DFT results

TiNbMn2 [P4/mmm, No. 123]
functional: SevenNet-0 (machine-learned potential)
remark: without LO-TO splitting
highest phonon wavenumber at q = 0 (without LO–TO splitting): 284 cm⁻¹

C6H2Ga2Cl2O4 [P-1, No. 2], +1.6% uniaxial strain along [100], other dimensions held
functional: rVV10
calculated band gap: 0.77 eV

Zr4MoCo [I422, No. 97]
functional: r2SCAN
DOS near EF (about ±0.2 eV): 1.223 states/eV per atom

HfZr2Mn3 [P-3m1, No. 164], spins ferromagnetic
functional: r2SCAN
a: 4.704 Å
lattice constant c: 11.55 Å
ρ: 7.889 g/cm^3
average nearest-neighbor distance: 2.870 Å

Sc3BiN2 [P63/mmc, No. 194]
functional: r2SCAN
ρ: 6.621 g/cm^3
average nearest-neighbor distance: 2.378 Å
a: 3.329 Å
lattice constant c: 19.44 Å
mean bond length between the Bi site and its 12 nearest neighbours: 3.220 Å

La2Pt8P [Amm2]
functional: r2SCAN
longest P bond length in the first coordination shell: 2.442 Å

Y2Si2Se7 [C2/m]
functional: MACE-MPA-0 (machine-learned potential)
remark: without LO-TO splitting
highest phonon wavenumber at q = 0 (without LO–TO splitting): 342 cm⁻¹

TaMo2N3 [R32]
functional: PET-MAD-S 1.6 (machine-learned potential)
bulk modulus B: 236 GPa

MgSn3O4 [P4mm, No. 99]
functional: rev-vdW-DF2
atomic volume: 18.0 Å³/atom

Ba5Ga6 [P-6m2]
functional: PBEsol
atomic volume: 29.2 Å³/atom

Al3Sc2In2N7 [I4/mmm, No. 139], +1.5% biaxial strain in the (001) plane, other dimensions held
functional: PET-OMAD-S (machine-learned potential)
elastic strain energy: 6.747 meV per atom
average in-plane normal stress (+ tensile, − compressive): 6.537 GPa

TaRuCo [P63/mmc]
functional: HSE06
remark: doubtful: the average over energy may be far from the value at the Fermi level itself, and can even change the other way
DOS near EF (about ±0.2 eV): 0.299 states/eV per atom

FeCu3C6N6 [P-31m], -1.5% biaxial strain in the (11-20) plane, other dimensions held
functional: PET-OMat-S (machine-learned potential)
elastic strain energy: 3.668 meV per atom
average in-plane normal stress (+ tensile, − compressive): -2.175 GPa

ordered Mg0.25Zn0.75Te [P-43m, No. 215]
functional: HSE06
calculated band gap: 2.30 eV
measured: Mg0.25Zn0.75Te (alloy, F-43m): band gap 2.4 eV (UV-vis-NIR transmittance)

Mn3Fe2Co2 [Fmmm, No. 69], +0.8% uniaxial strain along [001]
functional: PBEsol
calculated band gap: 0.00 eV

BaLuP2O8 [P-3m1, No. 164], +2% biaxial strain in the (0001) plane
functional: PBEsol
atomic volume: 15.9 Å³/atom

ordered GaP0.6As0.4 [C2, No. 5]
functional: HSE06@PBE
calculated band gap: 2.09 eV
measured: GaP0.6As0.4 (alloy, F-43m): band gap 2.1 eV (300 K)

Sr3MgFe2O9 [P-3m1, No. 164], -4.5% biaxial strain in the (0001) plane
functional: PBEsol
magnetization M: 0.00 Bohr magnetons per atom

BiHfZr2N4 [P2/m, No. 10]
functional: PBEsol
E_form: -1.05 eV per atom

RbMg3CdP3 [Pmm2]
functional: HSE06
remark: doubtful
hole effective mass (harmonic mean over directions): 0.852 m_e

NbW2AgAl5 [C2]
functional: PBEsol
remark: doubtful: it relaxed to a cell whose proportions differ from the given one's by over 8%
calculated band gap: 0.00 eV

ordered Mg0.25Hg0.5Zn0.25Se [C2, No. 5]
functional: r2SCAN
remark: doubtful: it includes the strain energy of another functional's geometry
ΔE relative to the I-42m configuration: -3.696 meV per atom

Zn2PtO4 [Cmmm, No. 65]
functional: HSE06
calculated band gap: 3.10 eV

ordered Hg0.375Zn0.625S0.75Te0.25 [P3m1, No. 156], +1% uniaxial strain along [0001]
functional: r2SCAN
elastic strain energy: 0.703 meV per atom
applied uniaxial stress (σ > 0 for tension): 0.920 GPa